Calculated properties

DFT-r2SCAN run on Cs3RbAu2P2 in Pm, +3% biaxial strain in the (001) plane finished: mean atomic volume = 35.1 Å^3/atom
DFT-PBEsol run on ordered SrSe0.5S2.5 in P1 (remark: doubtful) finished: mean clamped-ion dielectric constant = 7.414, static refractive index n(0) averaged over directions = 2.723
HISS run on Be2CuAlTe4 in I-42m, at 3 GPa finished: lowest zone-center optical phonon frequency (negative if imaginary) = 79.64 1/cm
DFT-r2SCAN run on Pd4Mg3In5 in P-43m (remark: without LO-TO splitting) finished: maximum zone-center phonon frequency (no LO-TO splitting) = 224 1/cm
r2SCAN+D3(BJ)-ATM run on NaMgAsO4 in I-4 (remark: without LO-TO splitting) finished: maximum zone-center phonon frequency (no LO-TO splitting) = 853 1/cm
DFT-PBEsol run on Li2ScGaTe4 in I-4 finished: average electron effective mass = 0.59 m0
DFT-r2SCAN run on BaHfBi2 in R-3m (remark: without LO-TO splitting) finished: maximum zone-center phonon frequency (no LO-TO splitting) = 124 1/cm
DFT-HSE06 run on Ca2MgO3 in Immm finished: computed smallest valence-to-conduction band gap at the same k-point = 5.919 eV
DFT-HSE06 run on Co4PtNi in P6/mmm, at 12 GPa finished: computed bandgap energy = 0.00 eV
WC run on Pb3SnO6 in R-3 finished: computed bandgap energy = 0.88 eV
DFT-r2SCAN run on Be3ZnSeTe3 in Pm finished: mean atomic volume = 22.7 Å^3/atom
AM05 run on ZrSn6 in Fm-3m finished: formation energy from the elements = -0.12 eV atom⁻¹
DFT-HSE06 run on NaCO3 in R-3c (remark: doubtful: the average over energy may be far from the value at the Fermi level itself, and can even change the other way) finished: electronic density of states near the Fermi level (within about 0.2 eV) = 0.697 states/eV per atom
PET-MAD-S 1.6 (machine-learned potential) run on Pd7Hg in Fm-3m finished: mean atomic volume = 15.5 Å^3/atom
DFT-PBEsol run on Cr3MoRu2 in R-3m finished: longitudinal wave velocity of the polycrystalline aggregate = 6.763 km/s, shear sound speed (polycrystalline) = 3.562 km/s, θD from elastic constants = 507.6 K
SevenNet-0 (machine-learned potential) run on CoPtW2P4 in P-3m1 (remark: doubtful: it relaxed to a cell whose proportions differ from the given one's by over 8%; without LO-TO splitting) finished: maximum zone-center phonon frequency (no LO-TO splitting) = 308 1/cm
PET-OMat-S (machine-learned potential) run on BeHg2STe2 in P3m1 (remark: without LO-TO splitting) finished: maximum zone-center phonon frequency (no LO-TO splitting) = 483 1/cm
DFT-PBEsol run on ordered In0.5Ga0.5P0.5As0.5 in Pmm2 finished: mean atomic volume = 23.9 Å^3/atom
GW (G0W0 from r2SCAN) run on ordered Hg0.4Zn0.6S0.2Se0.8 in R3m finished: computed smallest valence-to-conduction band gap at the same k-point = 0.724 eV
PBEsol+U run on Cd2GeSiN4 in I-4 finished: computed bandgap energy = 1.32 eV
mBEEF run on Sc3Pt2 in P-3m1 finished: mean atomic volume = 20.3 Å^3/atom
AM05 run on Ca2MgN2 in C2/m, (001)-plane biaxial strain: +1%, cell clamped out of plane finished: strain energy Es = 1.695 meV/atom, average in-plane stress (tensile positive) = 1.657 GPa
PBEsol+D3(BJ) run on NaSbF6 in R-3 finished: average electron effective mass = 0.87 m0
DFT (LDA) run on Bi2Se2Te in R3m finished: computed bandgap energy = 0.35 eV [observed: Bi2Se2Te (alloy, R-3m): band gap 0.25 eV (ARPES at 10-80 K)]